LAK predicts that GeNi6Si2 (P31m) (with the lattice vectors of Pd6GeSi2) (remark: doubtful) has a density of states within about 0.2 eV of the Fermi level of 0.335 states/eV per atom. MACE-MPA-0 (machine-learned potential) gives Sr2Hf2SiCl5 (Immm) (+0.5% biaxial strain in the (010) plane) a volume of 25 Å³ per atom. GGA-PBE gives Sn2FeNbO6 (Pmm2) a density of 5.544 g/cm³, a mean distance to the nearest neighbour of 1.965 Å, a lattice constant a of 3.822 Å, a lattice constant b of 7.816 Å, a lattice constant c of 4.834 Å and a mean distance from the Sn site to its 12 nearest neighbours of 2.909 Å. PET-OMat-S (machine-learned potential) gives Fe3Mn (R-3m) a bulk modulus of 170 GPa. Measurements on Al2Mg3N4 (hexagonal) find a density of 3.05 g/cm³. GGA-PBE gives Al2Mg3N4 (C2/c) a lattice constant a of 10.01 Å, a lattice constant b of 7.269 Å, a lattice constant c of 5.493 Å, a density of 3.040 g/cm³, a mean distance to the nearest neighbour of 1.989 Å and a β of the conventional cell of 90.34 °. In the lab, CdO (Fm-3m) shows a volume of 12.94 Å³/atom (diffraction). r²SCAN gives CdO (Fm-3m) a volume of 13 Å³ per atom. GGA-PBE predicts that SiGe (P63/mmc) has a volume of 18 Å³ per atom. GGA-PBE predicts that HfZrTi2O8 (Pm) has a calculated smallest direct gap of 3.444 eV.